formula, symmetry, system, functional, result, experiment
Al3CoNiPt, "P4mm, no. 99", -, r2SCAN meta-GGA, D(E) averaged from about 0.2 eV below to about 0.2 eV above E_F 0.437 states/eV per atom; Voigt–Reuss–Hill shear modulus 82.25 GPa; VRH Young's modulus 216.2 GPa; single-crystal elastic constant C11 278.2 GPa; single-crystal elastic constant C12 131.3 GPa; single-crystal elastic constant C13 171.9 GPa, -
LaOCl, P4/nmm, at 4.5 GPa, PET-MAD-S 1.6 (machine-learned potential), V/N 18 Å³/atom, "LaOCl (P4/nmm) at ambient pressure: volume = 19.47 Å³/atom (293 K, diffraction)"